[LDA] C10H10Br2N2Pd (space group C2/m) (remark: doubtful): conduction-band effective mass = 1.49 m0
[HSE06] Nb4Ta3Mo2 intermetallic (space group P-3m1, No. 164), at a pressure of 4 GPa: volume per atom = 16.9 Å3/atom
[PET-OMAD-S (machine-learned potential)] Pt3Cu2 intermetallic (space group R-3m, No. 166), at a pressure of 10 GPa: volume per atom = 13.2 Å3/atom
[PET-OMat-S (machine-learned potential)] strontium copper fluoride Sr2CuF6 (space group Cmce, No. 64), [100] axis strained uniaxially by -0.5%: volume per atom = 15.5 Å3/atom [observed: unstrained Sr2CuF6 (Cmce): volume 14.88 Å³/atom (diffraction)]
[HSE06] beryllium copper gallium selenide BeCuGaSe3 (space group Cc, No. 9), +0.5% equibiaxial strain in (001): maximum distance from Be to its first-shell neighbors = 2.292 Å, strain along the (001) plane normal = -0.378 %
[HSE06] copper tantalum vanadium telluride Cu6TaVTe8 (space group P-4m2, No. 115), +3% equibiaxial strain in (110): volume per atom = 28.1 Å3/atom
[HSE06+D3(BJ)] tantalum platinum selenide TaPt3Se8 (space group C2/m, No. 12): formation energy = -0.49 eV/atom
[r2SCAN+rVV10] zinc manganese antimonide Zn5Mn2Sb (space group I4mm, No. 107) (remark: not the ground state): DOS within ~0.2 eV of E_F = 0.452 states/eV per atom, maximum local spin moment = 3.930 Bohr magnetons
[MVS] CdSe2Te4Zn5 (space group P3m1, No. 156), in the MgZn5Se2Te4 lattice: conduction-band effective mass = 0.26 m0
[optB88-vdW] Ti3Pd5 (space group P4/mmm), +1.2% uniaxial strain along [100]: DOS within ~0.2 eV of E_F = 0.706 states/eV per atom
[r2SCAN] Pd3Se4 (space group C2/m), -0.5% uniaxial strain along [100]: volume per atom = 19.7 Å3/atom
[r2SCAN] francium potassium manganese fluoride FrKMnF5 (space group Pmmm, No. 47), +5.4% shear deformation between [001] and [100] (remark: doubtful): directionally averaged hole effective mass (harmonic mean) = 2.645 m0
[r2SCAN] Co2InAg3Al4 intermetallic (space group Amm2, No. 38): density ρ = 7.324 g/cm^3, average nearest-neighbor distance = 2.598 Å, a-axis length = 4.082 Å, lattice parameter b = 4.080 Å, c = 18.09 Å, Al-site bond length averaged over the 13 nearest neighbours = 2.740 Å
[r2SCAN] TiTaO4 (space group I-4m2), +1.6% biaxial strain in the (001) plane, other dimensions held: DOS within ~0.2 eV of E_F = 0.308 states/eV per atom, spin polarization ratio near the Fermi energy = 77.88 %, maximum local spin moment = 0.697 Bohr magnetons, strain-induced change in total energy = 8.682 meV per atom, direction-averaged in-plane stress σ_ip (positive for tension) = 7.250 GPa
[PET-OMAD-S (machine-learned potential)] hafnium zirconium carbide HfZr5C6 (space group C2/m, No. 12), biaxially strained by +2.25% in the (100) plane, cell otherwise fixed: strain-induced change in total energy = 21.33 meV per atom, direction-averaged in-plane stress σ_ip (positive for tension) = 11.42 GPa
[PBEsol] Co2Pt2Cu3 intermetallic (space group C2/m, No. 12): B_0 = 207 GPa